{"compound": "TlHg3", "space_group": "Pm-3m, #221", "system": "on the lattice of MgHg3", "method": "GGA-PBEsol", "remark": "doubtful", "mean Fermi speed [10⁵ m/s]": 13.90}
{"compound": "ordered Sc0.75In0.25N", "space_group": "R-3m, #166", "system": "-1.5% uniaxial strain along [0001]", "method": "GGA-PBEsol", "V/N [Å^3/atom]": 11}
{"compound": "NaThCuS3", "space_group": "Cmcm, #63", "method": "SevenNet-0 (machine-learned potential)", "lowest zone-center optical phonon frequency (negative if imaginary) [cm⁻¹]": 39.94}
{"compound": "SnCdGe2N4", "space_group": "Cm, #8", "method": "GGA-PBEsol", "remark": "doubtful: the gap is so narrow that the bands may be inverted", "CBM effective mass [m₀]": 0.43}
{"compound": "Hf2ZrO6", "space_group": "Immm, #71", "method": "PET-OMAD-S (machine-learned potential)", "V/N [Å^3/atom]": 11}
{"compound": "GeSi5", "space_group": "P3m1, #156", "method": "GGA-PBE", "hole eff. mass (directional harmonic avg.) [m₀]": 0.219}
{"compound": "CdHg2ZnTe4", "space_group": "Pmm2", "system": "-2.4% uniaxial strain along [001]", "method": "r²SCAN", "strain energy per atom [meV atom⁻¹]": 1.611, "uniaxial tensile stress (negative in compression) [GPa]": -0.606}
{"compound": "Na4MgMn3F12", "space_group": "Cmmm, #65", "method": "r²SCAN", "total magnetic moment per atom [μB per atom]": 0.2}
{"compound": "CoNi3Ge2Si2", "space_group": "P4mm, #99", "method": "PET-OMat-S (machine-learned potential)", "V/N [Å^3/atom]": 12}
{"compound": "MnI2", "space_group": "C2/m, #12", "method": "rev-vdW-DF2", "theoretical band gap [eV]": 1.1, "measured": "MnI2 (P-3m1): band gap = 4.4 eV (film, 1 layer, scanning tunnelling microscopy and spectroscopy)"}
{"compound": "Al4PN3", "space_group": "P-43m, #215", "method": "r2SCAN+D3(BJ)", "lowest zone-center optical phonon frequency (negative if imaginary) [cm⁻¹]": 252.9}
{"compound": "Zn6S5Se", "space_group": "P3m1", "system": "+1.5% biaxial strain in the (0001) plane", "method": "GGA-PBE", "hole eff. mass (directional harmonic avg.) [m₀]": 0.425}
{"compound": "NaAlS2", "space_group": "I4_1/amd, #141", "method": "SevenNet-l3i5+D3(BJ) (machine-learned potential)", "formation energy from the elements [eV atom⁻¹]": -1.2}
{"compound": "CsCoSn3O8", "space_group": "Cm, #8", "method": "r²SCAN", "maximum local spin moment [Bohr magnetons]": 3.070}
{"compound": "ScAlIn2N4", "space_group": "P2/m", "system": "+2% biaxial strain in the (001) plane, other dimensions held", "method": "GGA-PBE", "strain energy per atom [meV atom⁻¹]": 12.51, "average of the two in-plane principal stresses (tension taken as positive) [GPa]": 8.241}
{"compound": "ordered MgS0.5Te0.5", "space_group": "P3m1, #156", "system": "-2.4% biaxial strain in the (11-20) plane", "method": "GGA-PBE", "unit cell dimension a [Å]": 4.267, "cell parameter along the c axis [Å]": 6.850, "mass per unit volume [g/cm3]": 3.127, "mean nearest-neighbour distance [Å]": 2.529, "shortest Te nearest-neighbour distance [Å]": 2.721, "longest center-to-vertex distance in the Te coordination polyhedron [Å]": 2.800}
{"compound": "Pd", "method": "GGA-PBE", "average DOS within approximately ±0.2 eV of the Fermi level [states/eV per atom]": 2.272, "mean Fermi speed [10⁵ m/s]": 2.713, "arithmetic mean of the Voigt and Reuss shear moduli [GPa]": 44.90, "Young's modulus (Voigt–Reuss–Hill average) [GPa]": 123.6, "elastic tensor component C11 [GPa]": 200.2, "elastic tensor component C12 [GPa]": 150.2, "measured": "shear modulus = 44.1 GPa (polycrystal, 293 K), Young's modulus = 123 GPa (polycrystal, 293 K), C11 = 226.51 GPa (single crystal, 220 K), C12 = 176 GPa (single crystal, 300 K)"}
{"compound": "LiGaS2", "space_group": "P-3m1, #164", "system": "+3% biaxial strain in the (0001) plane", "method": "GGA-PBEsol", "strain energy per atom [meV atom⁻¹]": 15.58, "average of the two in-plane principal stresses (tension taken as positive) [GPa]": 4.998}
{"compound": "GaAlPSb", "space_group": "Pmm2, #25", "method": "LDA", "B_0 [GPa]": 68}
{"compound": "SbI3Cl8", "space_group": "P-1, #2", "system": "-0.5% uniaxial strain along [100]", "method": "optB88-vdW", "remark": "doubtful", "CBM effective mass [m₀]": 2.00}
{"compound": "TiS2", "space_group": "P-3m1, #164", "method": "LDA", "remark": "doubtful", "average DOS within approximately ±0.2 eV of the Fermi level [states/eV per atom]": 0.205}
{"compound": "Mn2P", "space_group": "P-62m", "system": "no spin", "method": "r²SCAN", "remark": "doubtful: it includes the strain energy of another functional's geometry", "E − E_FM (FM-initialized reference) [meV per Mn atom]": 602.0}
{"compound": "Y2AgO4", "space_group": "I4/mmm, #139", "method": "MACE-MPA-0 (machine-learned potential)", "V/N [Å^3/atom]": 14}
{"compound": "ScGaAlN3", "space_group": "Imm2, #44", "system": "+1% biaxial strain in the (001) plane", "method": "LDA", "strain energy per atom [meV atom⁻¹]": 2.935, "average of the two in-plane principal stresses (tension taken as positive) [GPa]": 5.447}
{"compound": "Ti2SnSiO8", "space_group": "Pmmm", "method": "GGA-PBEsol", "hole eff. mass (directional harmonic avg.) [m₀]": 1.865, "arithmetic mean of the Voigt and Reuss shear moduli [GPa]": 111.2, "Young's modulus (Voigt–Reuss–Hill average) [GPa]": 286.8, "ν_H": 0.289, "isotropic aggregate V_P [km s⁻¹]": 8.674}
{"compound": "HfSiCN", "space_group": "R3m, #160", "method": "GGA-PBEsol", "formation energy from the elements [eV atom⁻¹]": -0.6}
{"compound": "Al4P2AsSb", "space_group": "R3m", "method": "r2SCAN0", "theoretical band gap [eV]": 1.8}
{"compound": "rock-salt LaS", "space_group": "Fm-3m", "method": "r²SCAN", "average DOS within approximately ±0.2 eV of the Fermi level [states/eV per atom]": 0.554, "mean Fermi speed [10⁵ m/s]": 7.229, "arithmetic mean of the Voigt and Reuss shear moduli [GPa]": 42.29, "Young's modulus (Voigt–Reuss–Hill average) [GPa]": 108.7, "elastic tensor component C11 [GPa]": 201.5, "elastic tensor component C12 [GPa]": 25.36}
{"compound": "BaSrHfTiO6", "space_group": "Pmmm, #47", "system": "-2% uniaxial strain along [001]", "method": "AM05+U", "strain energy per atom [meV atom⁻¹]": 4.724, "uniaxial tensile stress (negative in compression) [GPa]": -5.526}
{"compound": "PbSiGe6", "space_group": "Amm2, #38", "system": "+0.8% uniaxial strain along [010]", "method": "PET-OMat-S (machine-learned potential)", "V/N [Å^3/atom]": 26}
{"compound": "ordered Si0.5Ge0.25Sn0.25", "space_group": "P-4m2, #115", "method": "LAK", "V/N [Å^3/atom]": 25}
{"compound": "CdZn3S2Te2", "space_group": "P-4m2, #115", "system": "+1.6% biaxial strain in the (001) plane", "method": "GGA-PBE", "unit cell dimension a [Å]": 4.254, "cell parameter along the c axis [Å]": 11.61, "mass per unit volume [g/cm3]": 4.962, "mean nearest-neighbour distance [Å]": 2.537, "shortest S nearest-neighbour distance [Å]": 2.433, "longest center-to-vertex distance in the S coordination polyhedron [Å]": 2.447}